Simulation summary

Crystal & Space group & Case & Method & Remark & Highest spin moment of any atom [Bohr magnetons] & observed \\
\hline
CrCsTe$_2$ & R3m & P = 1 GPa & MGGAC & - & 3.281 & - \\
K2VCl5Br & I4mm & - & HSE06 & - & 1.185 & - \\
FeRb$_2$F$_5$ & P4/mmm & - & r2SCAN & - & 4.219 & FeRb2F5 (Pnma): ordered moment 3.4 μB (for Fe, extrapolated to low temperature, non-collinear, neutron diffraction) \\
NaFeH3 & P63/mmc & spins up-up-down-down & LDA & doubtful: the result may have an error that comes from the set-up or the analysis & 0.000 & - \\
Ni2SiO4 & Fd-3m & -1% uniaxial strain along [111] & r²SCANh & - & 1.704 & unstrained Ni2SiO4 (Pnma): ordered moment 2.08 μB (for Ni, 2 K, neutron powder diffraction) \\
GdCuO2 & P63/mmc & - & PBEsol & - & 6.760 & - \\
Sr2VNbO6 & C2/m & spins alternating (010) planes & PBEsol & doubtful & 0.820 & - \\
MnTe & F-43m & - & MS-PBEl & - & 4.451 & MnTe (NiAs type, P63/mmc): ordered moment 5 μB (for Mn) \\
Sn3VSe3Te5 & P3m1 & - & HSE06 & - & 2.184 & - \\
NiAg$_9$Ta$_2$ & P4/mmm & - & PBEsol & doubtful & 0.839 & - \\
Mn$_2$Li$_{14}$O$_9$ & P-3 & - & PBEsol+U & - & 4.458 & - \\
Fe$_3$SrBa$_2$O$_9$ & P-3m1 & under +0.75% shear between [11-20] and [1-100] & HISS & - & 3.855 & - \\